- ordered Cd0.75Mg0.25S0.75Se0.25 (space group P3m1, #156): PET-OMAD-S+D3(BJ) (machine-learned potential) lattice thermal conductivity at 300 K, averaged over x, y and z 4.884 W/mK, lattice thermal conductivity perpendicular to the c axis at 300 K 5.735 W/mK, c-axis lattice thermal conductivity at 300 K 3.181 W/mK, average lattice thermal conductivity of the isotopically pure crystal at 300 K 5.011 W/mK
- Y2SbSe (space group P4/mmm, #123): HSE06 hybrid DFT formation energy -1.70 eV atom⁻¹
- gadolinium scandium oxide Gd3ScO (space group Pm-3m, #221), (001)-plane biaxial strain: -1.2%: PBEsol+SOC (remark: not the ground state) mean density of states in a window of roughly ±0.2 eV centred on EF 1.032 states/eV per atom, maximum spin magnetic moment on a single atom 6.817 μB, maximum on-site orbital magnetic moment (absolute value) 0.057 μB
- Mg2PbHgTe4 (space group P3m1): HSE06 hybrid DFT calculated band gap 1.28 eV
- magnesium boron nitride (space group P63/mmc, #194), (10-10)-plane biaxial strain: -0.8%: r2SCAN meta-GGA atomic volume 12.3 Å^3/atom; vs measured: unstrained Mg3BN3 (P63/mmc): volume = 12.46 Å³/atom (diffraction)
- tantalum niobium titanium carbide Ta2NbTi3C3 (space group P3m1, #156): WC mean density of states in a window of roughly ±0.2 eV centred on EF 1.042 states/eV per atom
- gamma-TiCu (space group P4/nmm), +4.5% shear strain between [100] and [001]: EAM (force field) total energy per atom referenced to zero strain 6.868 meV atom⁻¹, shear stress τ 3.311 GPa
- Al2NP (space group R3m, #160): r²SCAN+rVV10 calculated band gap 0.00 eV
- strontium magnesium mercury nitride SrMgHgN2 (space group I4mm, #107): SCAN+rVV10 atomic volume 17.2 Å^3/atom
- intermetallic Sc3NiCu2 (space group Cmmm, #65), under 6 GPa pressure: v2-sregTM calculated band gap 0.00 eV
- intermetallic Ti2MoAu (space group P4/mmm, #123): mBEEF formation energy -0.44 eV atom⁻¹
- Pb4SSe2Te (space group Cmmm): r2SCAN meta-GGA lowest ω_opt(Γ) (< 0 if imaginary) 15.77 cm⁻¹
- AuInSTe (space group Cc): r2SCAN meta-GGA lowest ω_opt(Γ) (< 0 if imaginary) 20.45 cm⁻¹
- hafnium zirconium titanium nitride Hf2Zr3TiN6 (space group P-62m, #189): SevenNet-l3i5 (machine-learned potential) atomic volume 11.7 Å^3/atom
- CdAlSbS (space group R3m): MS-PBEl formation energy -0.45 eV atom⁻¹
- Ta2NbRe (space group Fm-3m): DFT (PBEsol) formation energy -0.24 eV atom⁻¹